We ran DFT-PBEsol on lanthanum lutetium oxide (R-3c, No. 167) and found that its cell parameter a is 5.940 Å, its unit cell dimension c is 14.26 Å, its density is 8.275 g/cm3, its average nearest-neighbor distance is 2.213 Å, its distance from lanthanum to the closest atom in its first coordination shell is 2.308 Å and its distance from La to its farthest first-shell neighbor is 2.308 Å.
When InScSiGeO$_{7}$ (P1, No. 1) is calculated with DFT-PBE, the electron effective mass m* is 0.43 m0.
We ran PET-MAD-S 1.6 (machine-learned potential) on cesium hexafluorogermanate (Fm-3m, No. 225) and found that its formation enthalpy is -3.0 eV/atom.
We ran DFT-PBE on WV$_{2}$NbSi$_{8}$ (Pmmm, No. 47) (pressure: 8 GPa) and found that its density of states N(E) averaged over approximately E$_{F}$ ± 0.4 eV is 0.330 states/eV per atom.
When tetragonal cesium superoxide (under biaxial strain of +2% in the (001) plane, other dimensions fixed) is calculated with AM05, the density of states N(E) averaged over approximately E$_{F}$ ± 0.2 eV is 2.340 states/eV per atom, the average electron speed at the Fermi level is 0.897 10⁵ m/s, the E$_{strain}$ is 1.544 meV/atom and the avg. in-plane stress (+ = tension) is 0.777 GPa.
When HgLi$_{3}$ (Pm-3m, No. 221) is calculated with MACE-MPA-0 (machine-learned potential), the speed of sound (longitudinal, polycrystalline) is 2.947 km/s, the aggregate shear-wave velocity V$_{S}$ is 1.602 km/s and the Debye characteristic temperature from elastic data is 204.2 K.
When Ni$_{2}$LaDyC$_{4}$ (Amm2, No. 38) is calculated with DFT-PBEsol, the volume is 13 Å^3/atom.
When a sheet of WSSe is calculated with DFT-r2SCAN (remark: doubtful), the ionization energy is 6.0 eV.
When cubic PbTiO3 (Pm-3m) (at 3 GPa) is calculated with RPBE, the volume is 13 Å^3/atom. Measurements on PbTiO3 (P4mm) at ambient pressure find a volume of 12.68 Å³/atom (298 K, diffraction).
We ran revTPSS on VTiCSi (R3m, No. 160) (pressure: 6 GPa) and found that its density of states N(E) averaged over approximately E$_{F}$ ± 0.2 eV is 0.772 states/eV per atom and its average electron speed at the Fermi level is 2.876 10⁵ m/s.
When Ni$_{3}$Pd$_{4}$Co$_{3}$ (Cm, No. 8) (uniaxial strain ∥ [100]: -2.4%) is calculated with DFT-PBEsol, the distance from Ni to its farthest first-shell neighbor is 2.831 Å and the average transverse strain is 1.066 %.
When Zr$_{10}$SiAsSb$_{6}$ (P-31m, No. 162) (uniaxial strain ∥ [0001]: +2%) is calculated with SevenNet-0 (machine-learned potential), the volume is 22 Å^3/atom.
When Si7Ge3Sn4 (R3m) (+1% biaxial strain in the (10-10) plane) is calculated with PET-OMAD-S (machine-learned potential), the volume is 25 Å^3/atom.
We ran PW91 on rutile TiO2 (P42/mnm) (+3% uniaxial strain along [001]) and found that its computed direct gap E$_{g}$,dir is 1.816 eV. In the lab, unstrained TiO2 (rutile, P42/mnm) shows a smallest direct gap of 3.2 eV.
When B$_{4}$N$_{3}$Sb (Pmm2, No. 25) is calculated with PBE+D3(BJ), the density of states N(E) averaged over approximately E$_{F}$ ± 0.2 eV is 0.290 states/eV per atom.
We ran DFT-PBEsol on Ru2CoIrSi8 (R-3m) and found that its density of states N(E) averaged over approximately E$_{F}$ ± 0.4 eV is 0.437 states/eV per atom.
We ran DFT-PBE on a sheet of Ge$_{2}$BiSb$_{3}$Te$_{8}$ (ε$_{biax}$ = +0.75% in plane) (remark: doubtful) and found that its ionization energy is 4.6 eV.
We ran vdW-DF-cx on Ni$_{2}$PdCo$_{2}$Fe$_{5}$ (P4/mmm, No. 123) (pressure: 2 GPa) and found that its density of states N(E) averaged over approximately E$_{F}$ ± 0.2 eV is 1.173 states/eV per atom, its spin polarization near the Fermi level is -74.96 % and its max. atomic spin moment m$_{s}$ is 2.850 Bohr magnetons.
When fluorite-type CuAl$_{2}$ (Fm-3m, No. 225) is calculated with DFT (LDA), the lowest optical-branch frequency at the BZ center (negative for an imaginary mode) is 273.0 cm⁻¹.
We ran PBE+U on NiLuP (F-43m, No. 216) and found that its bulk modulus B$_{0}$ is 118 GPa.
When rubidium cadmium bromide (P6$_{3}$mc, No. 186) is calculated with DFT-r2SCAN, the volume is 34 Å^3/atom.
When Sn$_{3}$SiO$_{8}$ (R-3, No. 148) (under biaxial strain of -0.5% in the (0001) plane) is calculated with optB88-vdW, the electron effective mass m* is 0.13 m0.
When rutile molybdenum dioxide (P4$_{2}$/mnm, No. 136) (rutile-type starting structure) is calculated with DFT-PBEsol, the magnetic moment per atom is 0.6 μB per atom.
When NbBiBa$_{2}$O$_{6}$ (P4/mmm, No. 123) is calculated with MACE-MPA-0 (machine-learned potential), the VRH shear modulus G is 49.60 GPa, the polycrystalline Young's modulus (Hill) is 128.7 GPa, the C11 is 215.6 GPa, the C12 is 53.24 GPa, the C13 is 51.00 GPa and the C33 is 210.0 GPa.
We ran SevenNet-0 (machine-learned potential) on ZnAg$_{2}$GeS$_{4}$ (I-42m, No. 121) and found that its lowest optical-branch frequency at the BZ center (negative for an imaginary mode) is 50.84 cm⁻¹.
When Hf$_{2}$S$_{3}$Se (P3m1, No. 156) is calculated with MACE-MPA-0+D3(BJ) (machine-learned potential), the C44 is 8.60 GPa and the Hill-averaged Poisson ratio is 0.242.
We ran PBE+D3(BJ) on ZrTiN2I2 (Pmm2) and found that its density is 5.253 g/cm3, its average nearest-neighbor distance is 2.336 Å, its cell parameter a is 3.626 Å, its b-axis lattice constant is 4.015 Å, its unit cell dimension c is 9.138 Å and its avg. NN distance at the I site (2 neighbors) is 2.883 Å.
When a sheet of W$_{2}$Se$_{3}$Te (uniaxial strain of +2.25% in the sheet plane, transverse to the shortest primitive vector) is calculated with DFT-r2SCAN (remark: doubtful), the ionization energy is 5.4 eV.
When Co3NiB2 (Fmm2) is calculated with DFT-PBE, the magnetic moment per atom is 0.5 μB per atom.
When GaInPSb (P222$_{1}$, No. 17) is calculated with DFT-PBE, the volume is 28 Å^3/atom.
We ran HSE06@PBE on SnSi$_{5}$C$_{6}$ (Cm, No. 8) (under biaxial strain of -1% in the (001) plane) and found that its computed band gap is 2.2 eV.
When elpasolite Cs2LiYCl6 (Fm-3m) is calculated with PET-OMat-S (machine-learned potential), the volume is 30 Å^3/atom. In the lab, it shows a volume of 28.82 Å³/atom (diffraction).